Computed values

compound & space group & system & functional & remark & result & measured \\
\hline
YSb (yttrium antimonide) & F-43m, no. 216 & - & r²SCAN & - & modulus of rigidity (Hill average) 4.95 GPa; polycrystalline Young's modulus (Hill) 14.25 GPa; relative energy (rocksalt phase = 0) 551.3 meV/atom; ν$_H$ 0.441; polycrystalline P-wave velocity 3.347 km s⁻¹ & - \\
intermetallic NiIn$_3$ & Immm, no. 71 & - & LDA & - & DOS near E$_F$ (about ±0.2 eV) 0.452 states/eV per atom & - \\
NaLiNi4O6 & P-3m1 & - & MACE-MPA-0 (machine-learned potential) & - & modulus of rigidity (Hill average) 61.12 GPa; polycrystalline Young's modulus (Hill) 159.4 GPa; elastic modulus C$_{11}$ 243.7 GPa; elastic modulus C$_{12}$ 120.0 GPa; elastic modulus C$_{13}$ 74.34 GPa; elastic modulus C$_{33}$ 208.1 GPa & - \\
alpha-cristobalite silica & P4$_1$2$_1$2, no. 92 & - & PBE & - & theoretical band gap E$_g$ 5.57 eV & SiO2 (phase not stated): band gap 9.0 eV (300 K) \\
Au (gold) & - & - & PBE & - & elastic modulus C$_{44}$ 26.42 GPa; ν$_H$ 0.437; polycrystalline P-wave velocity 3.008 km s⁻¹; transverse acoustic velocity v$_T$ in polycrystalline form 1.007 km s⁻¹; θ$_D$ from the mean sound velocity 130.3 K & C44 42 GPa (cubic, single crystal, 296.5 K), Poisson's ratio 0.42, longitudinal speed of sound 3240 m/s (293 K, hard-drawn), transverse speed of sound 1.19 km/s (polycrystal), Debye temperature 165 K (fcc) \\
BiI$_3$ (bismuth triiodide) & P-3, no. 147 & (0001) in-plane biaxial strain of +2.4% & PBE+D3(BJ) & - & cell parameter a 7.689 Å; unit cell dimension c 22.04 Å; density 5.206 g/cm^3; average nearest-neighbour interatomic distance 3.098 Å; smallest first-neighbour distance of bismuth 3.097 Å; distance from Bi to its farthest first-shell neighbor 3.113 Å & unstrained BiI3 (P-3): a = 7.498, c = 20.676 Å (diffraction); unstrained BiI3 (hexagonal, R-3): density 5.78 g/cm³ (298 K) \\
hafnium titanium iridium silicide HfTiIr$_2$Si$_4$ & Pm, no. 6 & - & r²SCAN & - & cell parameter a 4.680 Å; lattice parameter b 3.879 Å; unit cell dimension c 6.484 Å; density 10.20 g/cm^3; average nearest-neighbour interatomic distance 2.415 Å; angle between the a and c axes of the conventional cell 90.78 ° & - \\
In$_4$P$_3$As & Cm, no. 8 & (001) in-plane biaxial strain of +1.5% & GFN1-xTB (tight binding) & - & strain energy 3.209 meV/atom; average in-plane stress (tensile positive) 1.268 GPa & - \\
Ta$_2$SiGe & Pmm2, no. 25 & - & WC & doubtful: it includes the strain energy of another functional's geometry & E$_{form}$ -0.26 eV per atom & - \\
RuNiAl4 & R-3m & +3% biaxial strain in the (10-10) plane, other dimensions held & PBEsol & - & average nearest-neighbour interatomic distance 2.506 Å; smallest first-neighbour distance of ruthenium 2.521 Å; distance from Ru to its farthest first-shell neighbor 2.601 Å & - \\
Cd$_2$Zn$_4$S$_3$Te$_3$ & Cm, no. 8 & (001) in-plane biaxial strain of +2% & MACE-MPA-0 (machine-learned potential) & - & strain energy 4.084 meV/atom; average in-plane stress (tensile positive) 1.217 GPa & - \\
Cu3Au-type AuAg$_3$ & - & - & PET-OMAD-S (machine-learned potential) & - & compression modulus 123 GPa & - \\